{"formula": "rhombohedral ClHNa2", "sg": "No. 166", "case": "+0.5% biaxial strain in the (10-10) plane", "xc": "PET-OMat-S+D3(BJ) (machine-learned potential)", "remark": "without LO-TO splitting", "maximum zone-center phonon frequency (no LO-TO splitting) [cm-1]": 690}
{"formula": "BN", "case": "sheet, +2.4% uniaxial strain along a shortest lattice vector", "xc": "DFT-r2SCAN", "remark": "without LO-TO splitting", "maximum zone-center phonon frequency (no LO-TO splitting) [cm-1]": 1340}
{"formula": "orthorhombic AsCuK2", "sg": "No. 63", "xc": "PET-OMAD-S (machine-learned potential)", "remark": "without LO-TO splitting", "maximum zone-center phonon frequency (no LO-TO splitting) [cm-1]": 276}
{"formula": "orthorhombic Al6TaTi", "sg": "No. 65", "xc": "EAM (force field)", "remark": "without LO-TO splitting", "maximum zone-center phonon frequency (no LO-TO splitting) [cm-1]": 303}
{"formula": "tetragonal CdHgTe2", "sg": "No. 115", "case": "+2% biaxial strain in the (100) plane, other dimensions held", "xc": "Stillinger-Weber (force field)", "remark": "without LO-TO splitting", "maximum zone-center phonon frequency (no LO-TO splitting) [cm-1]": 187}
{"formula": "rhombohedral H2NbO6Ta", "sg": "No. 146", "xc": "MACE-MPA-0 (machine-learned potential)", "remark": "without LO-TO splitting", "maximum zone-center phonon frequency (no LO-TO splitting) [cm-1]": 1251}
{"formula": "zinc-blende SiGe", "sg": "F-43m", "case": "at 4 GPa", "xc": "Tersoff (force field)", "remark": "without LO-TO splitting", "maximum zone-center phonon frequency (no LO-TO splitting) [cm-1]": 472, "measured": "Si0.5Ge0.5 (diamond-type random alloy, Fd-3m): highest zone-centre phonon 490 cm⁻¹ (film, 300 K, Raman scattering)"}
{"formula": "tetragonal GeN2Zr", "sg": "No. 123", "xc": "MACE-MPA-0 (machine-learned potential)", "remark": "without LO-TO splitting", "maximum zone-center phonon frequency (no LO-TO splitting) [cm-1]": 338}
{"formula": "monoclinic GeNi8Si7", "sg": "No. 6", "xc": "DFT-PBE", "remark": "without LO-TO splitting", "maximum zone-center phonon frequency (no LO-TO splitting) [cm-1]": 393}
{"formula": "tetragonal Ni2Pd", "sg": "No. 139", "xc": "PET-OMat-S (machine-learned potential)", "remark": "without LO-TO splitting", "maximum zone-center phonon frequency (no LO-TO splitting) [cm-1]": 255}
{"formula": "trigonal BaGa2H2", "sg": "No. 164", "case": "+3% uniaxial strain along [0001], other dimensions held", "xc": "DFT-PBEsol", "remark": "without LO-TO splitting", "maximum zone-center phonon frequency (no LO-TO splitting) [cm-1]": 1393}
{"formula": "tetragonal HfO4Ti", "sg": "No. 115", "case": "on the lattice of HfSnO4", "xc": "DFT-PBE", "remark": "without LO-TO splitting", "maximum zone-center phonon frequency (no LO-TO splitting) [cm-1]": 613}
{"formula": "BeZnSeTe", "sg": "P3m1", "xc": "PET-OMat-S (machine-learned potential)", "remark": "without LO-TO splitting", "maximum zone-center phonon frequency (no LO-TO splitting) [cm-1]": 495}
{"formula": "MoSi2-type Hf2Cu", "sg": "I4/mmm", "xc": "PET-MAD-S 1.6 (machine-learned potential)", "remark": "without LO-TO splitting", "maximum zone-center phonon frequency (no LO-TO splitting) [cm-1]": 160}
{"formula": "trigonal HfS6SnZr", "sg": "No. 156", "xc": "PET-OMat-S+D3(BJ) (machine-learned potential)", "remark": "without LO-TO splitting", "maximum zone-center phonon frequency (no LO-TO splitting) [cm-1]": 361}
{"formula": "tetragonal AuI", "sg": "No. 138", "xc": "r²SCAN+rVV10", "remark": "without LO-TO splitting", "maximum zone-center phonon frequency (no LO-TO splitting) [cm-1]": 200}
{"formula": "orthorhombic NiPtSi2", "sg": "No. 26", "xc": "PET-OMAD-S (machine-learned potential)", "remark": "without LO-TO splitting", "maximum zone-center phonon frequency (no LO-TO splitting) [cm-1]": 411}
{"formula": "tetragonal GeO8Si2Sn", "sg": "No. 119", "xc": "DFT-PBEsol", "remark": "without LO-TO splitting", "maximum zone-center phonon frequency (no LO-TO splitting) [cm-1]": 1046}
{"formula": "AlN", "xc": "DFT-PBEsol", "remark": "without LO-TO splitting", "maximum zone-center phonon frequency (no LO-TO splitting) [cm-1]": 716, "measured": "AlN (F-43m): highest zone-centre phonon 646 cm⁻¹ (film, infrared spectroscopic ellipsometry)"}
{"formula": "Cu3Au-type HfRh3", "xc": "DFT-r2SCAN", "remark": "without LO-TO splitting", "maximum zone-center phonon frequency (no LO-TO splitting) [cm-1]": 208}
{"formula": "tetragonal CuH2Zn", "sg": "No. 123", "xc": "PET-OMAD-S (machine-learned potential)", "remark": "without LO-TO splitting", "maximum zone-center phonon frequency (no LO-TO splitting) [cm-1]": 1147}
{"formula": "LuGaO3", "sg": "P63/mmc", "case": "-0.5% biaxial strain in the (0001) plane", "xc": "PET-OMAD-S (machine-learned potential)", "remark": "without LO-TO splitting", "maximum zone-center phonon frequency (no LO-TO splitting) [cm-1]": 630}
{"formula": "orthorhombic LaO6RbZr2", "sg": "No. 38", "xc": "MACE-MPA-0 (machine-learned potential)", "remark": "without LO-TO splitting", "maximum zone-center phonon frequency (no LO-TO splitting) [cm-1]": 750}
{"formula": "GeSi7", "sg": "Amm2", "case": "at 6 GPa", "xc": "DFT-PBEsol", "remark": "without LO-TO splitting", "maximum zone-center phonon frequency (no LO-TO splitting) [cm-1]": 532}